Simulation summary

[SevenNet-l3i5 (machine-learned potential)] ScIn2AlO6 (R3): stiffness matrix element C44 = 70.41 GPa, Poisson's ratio (Voigt–Reuss–Hill average) = 0.310, longitudinal wave speed c_L in a polycrystal = 6.876 km/s, speed of sound (shear waves, polycrystal) = 3.609 km/s, θ_D from elastic constants = 529.7 K
[PET-OMat-S (machine-learned potential)] trigonal Ni₂In₂Bi (P3m1): stiffness matrix element C44 = 4.76 GPa, Poisson's ratio (Voigt–Reuss–Hill average) = 0.431, longitudinal wave speed c_L in a polycrystal = 3.029 km/s, speed of sound (shear waves, polycrystal) = 1.057 km/s, θ_D from elastic constants = 131.9 K
[SevenNet-0 (machine-learned potential)] tetragonal GaSc₂InN₄ (P4/mmm): stiffness matrix element C44 = 106.2 GPa
[CHGNet 0.3.0 (machine-learned potential)] rhombohedral CaHf₄O₈ (R-3m) (remark: doubtful: it relaxed to a cell whose proportions differ from the given one's by over 8%): stiffness matrix element C44 = 14.40 GPa, Poisson's ratio (Voigt–Reuss–Hill average) = 0.319, longitudinal wave speed c_L in a polycrystal = 3.210 km/s, speed of sound (shear waves, polycrystal) = 1.657 km/s, θ_D from elastic constants = 226.2 K
[DFT-PBEsol] fluorite-type PtSn2 (Fm-3m): stiffness matrix element C44 = 23.18 GPa, Poisson's ratio (Voigt–Reuss–Hill average) = 0.386, longitudinal wave speed c_L in a polycrystal = 3.655 km/s, speed of sound (shear waves, polycrystal) = 1.574 km/s, θ_D from elastic constants = 187.9 K
[SevenNet-0 (machine-learned potential)] tetragonal Ag₂ZnPbS₄ (I-42m): stiffness matrix element C44 = 9.76 GPa, Poisson's ratio (Voigt–Reuss–Hill average) = 0.441, longitudinal wave speed c_L in a polycrystal = 3.544 km/s, speed of sound (shear waves, polycrystal) = 1.149 km/s, θ_D from elastic constants = 134.4 K
[GFN1-xTB (tight binding)] tetragonal GeSi₂ (I-4m2): stiffness matrix element C44 = 50.89 GPa, Poisson's ratio (Voigt–Reuss–Hill average) = 0.279, Vickers hardness (empirical model) = 6.266 GPa, longitudinal wave speed c_L in a polycrystal = 6.572 km/s, speed of sound (shear waves, polycrystal) = 3.638 km/s, θ_D from elastic constants = 425.9 K
[Stillinger-Weber (force field)] trigonal Cd₅ZnS₃Se₃ (P3m1): stiffness matrix element C44 = 33.54 GPa, Poisson's ratio (Voigt–Reuss–Hill average) = 0.249, longitudinal wave speed c_L in a polycrystal = 4.579 km/s, speed of sound (shear waves, polycrystal) = 2.646 km/s, θ_D from elastic constants = 297.5 K
[AM05] fcc Pd: stiffness matrix element C44 = 80.96 GPa, Poisson's ratio (Voigt–Reuss–Hill average) = 0.377, longitudinal wave speed c_L in a polycrystal = 4.815 km/s, speed of sound (shear waves, polycrystal) = 2.142 km/s, θ_D from elastic constants = 294.9 K; vs experiment: C44 71.2 GPa (0 K, low-temperature limit), Poisson's ratio 0.374, longitudinal speed of sound 4.68 km/s (polycrystal), transverse speed of sound 1900 m/s (fcc), Debye temperature 273 K (bulk value, not surface)
[MACE-MPA-0 (machine-learned potential)] tetragonal Na₂TaNbO₆ (P4/mmm): stiffness matrix element C44 = 72.86 GPa, Poisson's ratio (Voigt–Reuss–Hill average) = 0.269, longitudinal wave speed c_L in a polycrystal = 7.633 km/s, speed of sound (shear waves, polycrystal) = 4.289 km/s, θ_D from elastic constants = 608.2 K
[PET-OMAD-S (machine-learned potential)] tetragonal GeSi₉ (I-4m2): stiffness matrix element C44 = 61.38 GPa
[PET-OMat-S (machine-learned potential)] Ir2CoNiAl4 (P4/mmm): stiffness matrix element C44 = 123.1 GPa, Poisson's ratio (Voigt–Reuss–Hill average) = 0.369
[PET-OMAD-S (machine-learned potential)] trigonal InGaSb₂ (P3m1): stiffness matrix element C44 = 19.86 GPa, Poisson's ratio (Voigt–Reuss–Hill average) = 0.284, Vickers hardness (empirical model) = 3.345 GPa, longitudinal wave speed c_L in a polycrystal = 3.611 km/s, speed of sound (shear waves, polycrystal) = 1.984 km/s, θ_D from elastic constants = 208.3 K
[MACE-MPA-0 (machine-learned potential)] hexagonal CdSc₂SnO₆ (P-6m2): stiffness matrix element C44 = 39.12 GPa, Poisson's ratio (Voigt–Reuss–Hill average) = 0.415
[PET-OMat-S (machine-learned potential)] hexagonal Cr₂W₃N₅ (P-6m2): stiffness matrix element C44 = 26.65 GPa, Poisson's ratio (Voigt–Reuss–Hill average) = 0.330
[MACE-MPA-0 (machine-learned potential)] trigonal Ga₂AlNAs₂ (P3m1): stiffness matrix element C44 = 33.91 GPa, Poisson's ratio (Voigt–Reuss–Hill average) = 0.323, Vickers hardness (empirical model) = 5.007 GPa, longitudinal wave speed c_L in a polycrystal = 5.107 km/s, speed of sound (shear waves, polycrystal) = 2.610 km/s, θ_D from elastic constants = 327.5 K
[DFT-PBE] L12 Pt3Sn (Pm-3m): stiffness matrix element C44 = 67.67 GPa, free-carrier plasma energy averaged over all directions = 2.230 eV, directionally averaged resistivity–mean free path product = 32.27 10⁻¹⁶ Ω m², Poisson's ratio (Voigt–Reuss–Hill average) = 0.363, longitudinal wave speed c_L in a polycrystal = 3.997 km/s, speed of sound (shear waves, polycrystal) = 1.851 km/s
[Stillinger-Weber (force field)] tetragonal Cd₃S₂Te (I-4m2): stiffness matrix element C44 = 36.02 GPa, Poisson's ratio (Voigt–Reuss–Hill average) = 0.261, longitudinal wave speed c_L in a polycrystal = 4.199 km/s, speed of sound (shear waves, polycrystal) = 2.388 km/s, θ_D from elastic constants = 261.5 K
[DFT-PBEsol] fcc Cu: stiffness matrix element C44 = 92.55 GPa, Poisson's ratio (Voigt–Reuss–Hill average) = 0.341, longitudinal wave speed c_L in a polycrystal = 5.127 km/s, speed of sound (shear waves, polycrystal) = 2.518 km/s, θ_D from elastic constants = 374.8 K; vs experiment: C44 75 GPa (single crystal, 300 K), Poisson's ratio 0.34 (isotropic), longitudinal speed of sound 4.6 km/s (commercially pure copper M2), transverse speed of sound 2325 m/s (298 K, annealed), Debye temperature 310 K (fcc, X-ray diffraction)
[DFT-PBEsol] cubic CoSe (Fm-3m), at 3 GPa: stiffness matrix element C44 = 14.31 GPa, Poisson's ratio (Voigt–Reuss–Hill average) = 0.398
[GFN1-xTB (tight binding)] trigonal TlIn₃As₄ (P3m1): stiffness matrix element C44 = 12.16 GPa
[MACE-MPA-0 (machine-learned potential)] SnGeSi3 (R3m): stiffness matrix element C44 = 26.49 GPa
[PBE+D3] rhombohedral InAlBi₂ (R3m), in the InAlSb₂ lattice: stiffness matrix element C44 = 15.37 GPa, Poisson's ratio (Voigt–Reuss–Hill average) = 0.362, longitudinal wave speed c_L in a polycrystal = 3.372 km/s, speed of sound (shear waves, polycrystal) = 1.569 km/s, θ_D from elastic constants = 164.5 K
[DFT-PBEsol] Ag3Sn (Pm-3m): stiffness matrix element C44 = 33.26 GPa, Poisson's ratio (Voigt–Reuss–Hill average) = 0.379, longitudinal wave speed c_L in a polycrystal = 3.675 km/s, speed of sound (shear waves, polycrystal) = 1.620 km/s, θ_D from elastic constants = 207.2 K